First-principles data

Mg3Pt6CoNi2 (C2/m) by DFT-HSE06 -> calculated E_gap 0.00 eV
D022 VPt3 (I4/mmm) by r2SCAN+rVV10 -> volume per atom 14.6 Å³/atom [expt.: volume 14.58 Å³/atom (diffraction)]
InGaAlAs3 (P63mc) by RS-DDH -> calculated E_gap 0.77 eV
monoclinic Zn5MgS4Te2 (Cm) by DFT-r2SCAN -> ΔEf -0.91 eV/atom
D022 Ni3Nb, +0.5% strain applied along the [110] axis by PET-OMat-S (machine-learned potential) -> volume per atom 12.4 Å³/atom [expt.: unstrained Ni3Nb (I4/mmm): volume 12.14 Å³/atom (diffraction)]
trigonal PbHf2Ba3O9 (P-3m1) by DFT-PBEsol (remark: without LO-TO splitting) -> maximum zone-center phonon frequency (no LO-TO splitting) 783 1/cm
Ta4VCN4 (P3m1) by LDA (VWN) -> calculated E_gap 0.00 eV
hexagonal AlHf2O (P6_3/mmc) by DFT (LDA) (remark: doubtful: it includes the strain energy of another functional's geometry) -> ΔEf -1.61 eV/atom
rhombohedral AlInZn3S6 (R3m) by GAM -> calculated Eg^dir 0.150 eV
K2Na2Cu4TeSe3 (Cm) by r2SCAN+D3(BJ) -> volume per atom 22.2 Å³/atom
cubic RuYNaH6 (F-43m) by DD-RSH-CAM+SOC -> calculated E_gap 4.94 eV
rhombohedral Ga4InP2Sb3 (R3m) by HSE12 (remark: doubtful) -> calculated E_gap 0.27 eV